Simulation summary

MEAM (force field) predicts that 51R-SiC in No. 160 has an atomic volume of 10.4 A^3/atom. In experiments on it, the volume is 10.34 Å³/atom (51-layer polytype, diffraction).

optB86b-vdW gives SnReS4 in No. 187 (at 1 GPa) a density of states within about 0.2 eV of the Fermi energy of 0.396 states/eV per atom.

vdW-DF gives ScBN2 in P-6m2 an atomic volume of 11.7 A^3/atom.

GFN1-xTB (tight binding) predicts that In5ScN6 in No. 157 has a G_Hill of 27.22 GPa, a VRH Young's modulus of 73.34 GPa, an elastic tensor component C11 of 133.2 GPa, an elastic tensor component C12 of 69.39 GPa, an elastic tensor component C13 of 48.32 GPa and an elastic tensor component C33 of 125.2 GPa.

PBEsol predicts that Bi3As5 in No. 160 (remark: doubtful: differences from other cells or methods may come from unequal k-meshes, smearings or other settings) has a G_Hill of 24.40 GPa, a VRH Young's modulus of 62.82 GPa, an elastic tensor component C11 of 105.8 GPa, an elastic tensor component C12 of 35.36 GPa, an elastic tensor component C13 of 34.42 GPa and an elastic tensor component C33 of 51.56 GPa.

MACE-MPA-0 (machine-learned potential) predicts that Pb3C2Ge in Imm2 (remark: without LO-TO splitting) has a highest optical phonon frequency at Γ of 401 cm^-1.

rSCAN gives rock-salt InP in Fm-3m a bulk modulus K of 85 GPa. In experiments on it, the bulk modulus is 130 GPa (NaCl, high-pressure phase, extrapolated to zero pressure, ADXD).

PET-OMat-S+D3(BJ) (machine-learned potential) gives Ga4Te3S in No. 156 (-3% biaxial strain in the (0001) plane, other dimensions held) a strain energy per atom of 16.24 meV/atom and a mean in-plane stress σ_∥ (positive = tensile) of -3.345 GPa.